Formula; Space group; Case; Method; Volume [Å³/atom]; measured
Sc₄CSeS₂; Fmmm, #69; -; PBEsol; 16.7; -
Ba₃BiAs₄ (barium bismuth arsenide); Immm, #71; +2.25% uniaxial strain parallel to [001]; HISS; 33.8; -
Ti3Si5Ge; C2; -; PET-MAD-S 1.6 (machine-learned potential); 14.2; -
Sc3Cu4; I4/mmm; -1.6% biaxial strain in the (001) plane; r²SCAN; 16.1; -
Cu6Sn; R-3m; -; r²SCAN-L; 13.3; -
BaCaBiF; P4/nmm; -; HSE06; 30.8; -
Ta-Ti-W compound TaTiW₂; Fm3̄m, #225; -; EAM (force field); 16.7; -
SnPb₄CGe₄; I4̄m2, #119; -; SevenNet-l3i5 (machine-learned potential); 29.7; -
ordered VS₀.₈Se₁.₂; P3m1, #156; -3.6% uniaxial strain parallel to [11̄00]; rev-vdW-DF2; 18.1; -
kesterite-type Cu₂ZnSnS₄; -; at p = 8 GPa; PBEsol; 17.9; Cu2ZnSnS4 (I-4) at ambient pressure: volume 20.02 Å³/atom (293 K, diffraction)
YSc2S3; P-3m1; -2% uniaxial strain along [11-20]; PBEsol; 18.0; -
alpha-quartz GeO2; P3121; -3% uniaxial strain along [0001]; HSE06; 13.9; unstrained GeO2 (P3221): volume 13.53 Å³/atom (diffraction)
PbAg₂GeO₄; I222, #23; at p = 16 GPa; SCAN; 13.0; -
Pt2SnSi2; P63/mmc; -; PBEsol; 17.5; -
CdPb2O2Cl2; C2/m; -; rev-vdW-DF2; 21.9; -
RhIn3; P42/mnm; -; PET-OMat-S (machine-learned potential); 23.0; -